Computed values

Q: What does DFT (r2SCAN) give for rhombohedral Ba2Mg3Al (space group #166)?
A: The average volume per atom is 31.6 Å³ per atom.
Experiment gives Ba2Mg3Al (P63/mmc) a volume of 29.41 Å³/atom (293 K, diffraction).

Q: What does WC give for orthorhombic Ti4Si3Pt (space group #65)?
A: The N(E) within ~0.2 eV of EF is 0.660 states/eV per atom.

Task: estimate the r2SCAN+rVV10 result for hexagonal SrCu2Al3 (space group #191).
Answer: enthalpy of formation -0.31 eV atom⁻¹

Q: What does BEEF-vdW give for HgPb3S2Se2 (space group Pmm2)?
A: The enthalpy of formation is -0.41 eV atom⁻¹.

Q: What does DFT (PBEsol) give for TiIrFeGe (space group I-4m2)?
A: The theoretical band-gap energy is 0.00 eV.

Q: What does rVV10 give for CsCl-type MnPd (shear strain of +3.6% between the [110] and [001] directions) (remark: not the ground state)?
A: The net magnetization is 2.19 μB per atom.

Task: estimate the rigid-ion Morse (force field) result for trigonal MgZnO2 (space group #156) (biaxially strained by +2% in the (0001) plane).
Answer: average volume per atom 11.9 Å³ per atom

Task: estimate the PBEsol+D3(BJ) result for rhombohedral SrCdO2 (space group #166) (remark: doubtful).
Answer: mh* (harmonic average over directions) 0.984 m₀